At the SCAN level, NiAuPb₂ in No. 164 shows an electronic density of states near the Fermi level (within about 0.2 eV) of 0.518 states/eV per atom and a mean Fermi speed of 7.358 10⁵ m/s.

At the SG4 level, Mg5ZnTe6 in P-31m (+1% uniaxial strain along [0001]) shows a minimum optical phonon frequency ω_min at the Γ point (imaginary modes negative) of 53.27 cm^-1.

According to r2SCAN, Ba₄NiZn in No. 123 has a minimum optical phonon frequency ω_min at the Γ point (imaginary modes negative) of 19.17 cm^-1.

At the PBEsol level, Pb₂CdSnS₄ in No. 160 shows a C33 of 91.16 GPa, a C44 of 33.11 GPa, a ν (Hill average) of 0.323, a longitudinal wave velocity of the polycrystalline aggregate of 3.846 km/s, a transverse sound velocity v_t of the polycrystalline aggregate of 1.965 km/s and a Debye temperature (elastic) of 228.4 K.

At the HSE06 level, Ca₃AlGa₂Si₂NbO₁₄ in No. 5 (-0.5% uniaxial strain parallel to [100]) shows a calculated lowest direct bandgap of 5.507 eV.

According to HSE06, Si₄GeSn₃ in No. 8 (-3% uniaxial strain parallel to [100]) (remark: doubtful: the step to a band edge, which was taken from another method's bands, may not hold here) has a calculated lowest direct bandgap of 0.303 eV.

At the HSE06 level, Ga₂Al₃O₈ in No. 12 shows a K_0 of 192 GPa.

At the r2SCAN level, Al₅P₂As₂Bi in No. 160 ((0001) biaxial strain, ε = -0.5%) shows an atomic volume of 23.3 Å³ per atom.

At the PBEsol level, PbMgZn₂Se₂Te₂ in No. 8 shows a minimum optical phonon frequency ω_min at the Γ point (imaginary modes negative) of 43.72 cm^-1, a relative permittivity ε_r (electronic contribution, averaged over directions) of 11.24 and a zero-frequency electronic refractive index (directional average) of 3.352.

At the HSE12s level, CaIr₂B₂ in No. 70 (constrained to the SrIr₂B₂ lattice) shows a calculated VBM–CBM gap of 0.00 eV.

According to PBEsol on HSE06 bands + SOC, Sc₃InN₄ in No. 123 (remark: doubtful) has an electron mobility parallel to c at 300 K of 0.116 cm²/(V s), a μ_n (∥ stress, 300 K) of 0.116 cm²/(V s), a one-third of the trace of the hole mobility tensor at 300 K of 181.5 cm²/(V s), a mobility of holes parallel to the basal plane at T = 300 K of 255.7 cm²/(V s), a hole mobility μ_h along [001] at 300 K of 33.12 cm²/(V s) and a longitudinal hole mobility μ_h (along the stress, T = 300 K) of 33.12 cm²/(V s).

At the r2SCAN level, InAl₃N₃As in No. 156 shows an atomic volume of 14.3 Å³ per atom.

According to LDA+U, TiO2 in C2/m has an atomic volume of 11.7 Å³ per atom. Experiment gives TiO2 (P42/mnm) a volume of 10.41 Å³/atom (diffraction).

At the r2SCAN level, Au2SnSb in R-3m (remark: without LO-TO splitting) shows a highest Γ-point phonon frequency of 115 cm^-1.

At the HSE06+D3(BJ) level, As₅P₃ in No. 156 (+3% axial strain along [112̄0] at fixed cross-section) shows an electronic density of states near the Fermi level (within about 0.2 eV) of 0.128 states/eV per atom, an elastic strain energy of 8.514 meV/atom and a uniaxial stress (+ tensile, − compressive) of 4.103 GPa.

At the r2SCAN level, AgCdInS₃ in No. 8 shows a minimum optical phonon frequency ω_min at the Γ point (imaginary modes negative) of 32.53 cm^-1.

According to SevenNet-0+D3(BJ) (machine-learned potential), XeBr₂ in No. 139 (remark: doubtful: it relaxed to a cell whose proportions differ from the given one's by over 8%) has a minimum optical phonon frequency ω_min at the Γ point (imaginary modes negative) of 65.35 cm^-1.

At the HSE06 level, CoAuSn2 in P-3m1 (remark: doubtful: it includes the strain energy of another functional's geometry) shows a ΔE_f of 0.03 eV atom⁻¹.

According to HSE06, Cu₃ZnO₄ in No. 215 has a ΔE_f of -0.43 eV atom⁻¹.

At the PBEsol level, CsRbV₂N₄ in No. 216 shows a conduction-band effective mass of 0.21 m0.

At the LDA level, MgCN₂ in No. 166 (-3% uniaxial strain parallel to [112̄0]) shows an atomic volume of 10.3 Å³ per atom.

According to PET-OMat-S (machine-learned potential), Al2CO in R-3m (+0.75% biaxial strain in the (10-10) plane) has a direction-averaged lattice contribution to the thermal conductivity at 300 K of 9.665 W m⁻¹ K⁻¹, a κ_L (⊥ c, 300 K) of 10.33 W m⁻¹ K⁻¹, a κ_L,c(300 K) of 8.335 W m⁻¹ K⁻¹ and an average κ_L at 300 K (isotopically pure) of 9.674 W m⁻¹ K⁻¹.

According to PBEsol, YGe₃ in No. 63 ((010) biaxial strain, ε = +2.4%) has an electronic density of states near the Fermi level (within about 0.2 eV) of 0.348 states/eV per atom, an elastic strain energy of 11.53 meV/atom and a half-trace of the in-plane stress tensor (compression negative) of 3.636 GPa.

At the MACE-MPA-0 (machine-learned potential) level, Ni₃In in No. 221 (-1% uniaxial strain parallel to [110]) shows an atomic volume of 13.0 Å³ per atom.

At the PET-OMAD-S (machine-learned potential) level, AuAlS₂ in No. 122 (remark: without LO-TO splitting) shows a highest Γ-point phonon frequency of 434 cm^-1.

At the LDA level, MgPb₅SSe₅ in No. 10 (+4.5% biaxial strain in (001), no Poisson relaxation) shows an elastic strain energy of 39.05 meV/atom and a half-trace of the in-plane stress tensor (compression negative) of 4.875 GPa.

At the r2SCAN+D3(BJ) level, BeCdGeO4 in I-4 shows a relative permittivity ε_r (electronic contribution, averaged over directions) of 3.353, a zero-frequency electronic refractive index (directional average) of 1.831 and an optical birefringence (extraordinary minus ordinary) of -0.043.

At the DD-RSH-CAM level, InAl₃Sb₂P₂ in No. 156 shows a calculated VBM–CBM gap of 0.80 eV.

According to r2SCAN, Hf₂SiN in No. 194 has an atomic volume of 14.7 Å³ per atom.

At the DD-r2SCANH+SOC level, InTe in No. 12 (constrained to the InSe lattice) shows a calculated lowest direct bandgap of 1.753 eV. In the lab, unstrained InTe (I4/mcm) shows a band gap of 0.22 eV (polycrystal, optical absorption).

According to r2SCAN+D3(BJ), NbWS3Te in P3m1 has an atomic volume of 20.3 Å³ per atom.

At the HSE06 level, CsBaN3O6 in R3 shows a K_0 of 14 GPa.